Simulation summary

Q: What does BLYP give for tetragonal Zr2Cd (I4/mmm) (remark: without LO-TO splitting)?
A: The highest phonon wavenumber at q = 0 (without LO–TO splitting) is 168 1/cm.

Q: What does PBE0-1/3 give for triclinic strontium magnesium tungstate (P-1)?
A: The calculated direct gap Eg,dir is 6.002 eV.
When Sr2MgWO6 (I4/m) is measured, the optical gap is 3.6 eV (at room temperature, from the onset of optical absorption).

Task: estimate the r²SCAN+D3(BJ) result for cubic Sr2ScAuO6 (Fm-3m) (remark: without LO-TO splitting).
Answer: highest phonon wavenumber at q = 0 (without LO–TO splitting) 807 1/cm

Task: estimate the HSE06 hybrid DFT result for Cd4ZnSeTe4 (I-4m2) (remark: without LO-TO splitting).
Answer: highest phonon wavenumber at q = 0 (without LO–TO splitting) 183 1/cm